Calculated properties

Zn2SnSiO6 in R3, +1.2% biaxial strain in the (0001) plane
functional: PBE0@PBE
calculated lowest direct band-gap energy E_dir: 4.981 eV

ScInAl2O6 in R3, on the lattice of ScGaAl2O6
functional: PBEsol
mean nearest-neighbour (NN) spacing: 1.889 Å
⟨dNN⟩ (In site, 6-fold coordination): 2.165 Å

Si5Sn3 in P-43m, No. 215, under 2 GPa
functional: LAK
calculated lowest direct band-gap energy E_dir: 1.140 eV

HfSe4V in P-3m1, No. 164, ε_biax = -2% in the (0001) plane
functional: PBE+D3(BJ)
out-of-plane strain normal to (0001): 1.138 %

N4Nb3Ta in Pmm2, No. 25
functional: SevenNet-0 (machine-learned potential)
enthalpy of formation: -1.00 eV/atom

VNiSb in F-43m
functional: PBE
enthalpy of formation: -0.13 eV/atom

SrMn3O7 in Pmmn
functional: r2SCAN
highest spin moment of any atom: 2.770 μ_B

Ag2PbS4Zn in I-42m, No. 121
functional: PW91
calculated energy band gap: 0.00 eV

Cu2In5 in I4/mmm, at 8 GPa
functional: MACE-MPA-0 (machine-learned potential)
mean atomic volume: 19.5 Å^3/atom

Al2BiO6Sc in I-42m, No. 121, under 4 GPa
functional: PBEsol
mean atomic volume: 9.9 Å^3/atom

BKO6Si2 in P212121, No. 19, [001] axis strained uniaxially by +1.5%
functional: r2SCAN
d_max from K to its first coordination shell: 2.693 Å
mean transverse strain ε_trans: -0.257 %

Fe4P in Pm-3m, No. 221
functional: MACE-MPA-0 (machine-learned potential)
softest optical mode frequency at q = 0 (negative if unstable): -153.7 cm-1

GaN2Sc in P3m1, No. 156, same cell size and shape as GaAlN2
functional: GLLB-SC
calculated energy band gap: 4.91 eV

Fe7Mn in Cmmm, No. 65, ε_biax = +0.5% in the (010) plane
functional: PBEsol
net magnetic moment μ: 1.96 μB per atom

paraguanajuatite (Bi2Se3), under 6 GPa
functional: PBE+D3
mean atomic volume: 26.3 Å^3/atom
lab value: Bi2Se3 (R-3m) at ambient pressure: volume = 28.38 Å³/atom (diffraction)

Li3AsO4 in Pnma, on the lattice of Li3PO4
functional: HSE06@PBE
calculated lowest direct band-gap energy E_dir: 6.398 eV

BiO6Pb2Sc in Fm-3m, No. 225, same cell size and shape as ScPb2TaO6
functional: PBEsol
calculated lowest direct band-gap energy E_dir: 2.358 eV

IrRu3 in Pmm2, No. 25, ε_biax = -1.5% in the (010) plane
functional: PET-MAD-S 1.6 (machine-learned potential)
energy relative to the unstrained structure: 11.35 meV/atom
mean in-plane stress σ∥ (positive = tensile): -9.279 GPa

Cd2SeTe in R3m, -1.2% biaxial strain in the (0001) plane
functional: bond-order (force field)
remark: without LO-TO splitting
top zone-centre optical mode: 218 cm-1

As5GaSb4 in Cm, No. 8
functional: optB88-vdW
directionally averaged hole effective mass (harmonic mean): 0.376 m_0

NbS2 in P-3m1
functional: rev-vdW-DF2
electronic density of states near the Fermi level (within about 0.2 eV): 0.544 states/eV per atom
average band velocity magnitude at EF: 4.833 10⁵ m/s

rock-salt AgCl in Fm-3m, No. 225, under biaxial strain of +2.4% in the (111) plane, other dimensions fixed
functional: GFN1-xTB (tight binding)
calculated lowest direct band-gap energy E_dir: 3.046 eV
lab value: unstrained AgCl (Fm-3m): smallest direct gap = 5.15 eV (single crystal, direct transition at zone centre)

rhombohedral NaNbO3 in R3c, No. 161
functional: PBE
mean atomic volume: 12.5 Å^3/atom
lab value: volume = 11.93 Å³/atom (84 K, diffraction)

BaGe2MgO8Sr2 in P-3m1, No. 164
functional: GLLB-SC
calculated energy band gap: 6.82 eV